- xenon(II) bromide (I4/mmm): r²SCAN+D3(BJ) wavenumber of the lowest-lying optical phonon at the Brillouin zone centre (negative if imaginary) 49.11 cm⁻¹
- AlCuPdIr (F4̄3m): WC DOS near E_F (about ±0.2 eV) 0.378 states/eV per atom, avg. Fermi velocity v_F 5.379 10⁵ m/s
- GaNaAs (C2/m), -2% biaxial strain in the (001) plane: B3LYP (remark: without LO-TO splitting) top zone-centre optical mode 268 cm⁻¹
- ordered K₀.₅Li₀.₅CuBr₂ (I222): CHGNet 0.3.0 (machine-learned potential) volume per atom 28.2 Å³ per atom
- AlIr₂ZrY (F222): HISS DOS near E_F (about ±0.4 eV) 0.492 states/eV per atom
- zinc-blende magnesium telluride: LDA computed electronic band gap 2.39 eV [experimental value: band gap 3.5 eV (quoted in the Experimental column of Table 1)]
- chalcopyrite cadmium germanium diarsenide: SevenNet-l3i5 (machine-learned potential) (remark: without LO-TO splitting) top zone-centre optical mode 230 cm⁻¹ [experimental value: highest zone-centre phonon 274 cm⁻¹ (at room temperature, by Raman scattering, on a slice of an ingot)]
- Hf2Zr2S3Se5 (P3m1), +1.5% biaxial strain in the (0001) plane: r²SCAN+D3(BJ) volume per atom 24.9 Å³ per atom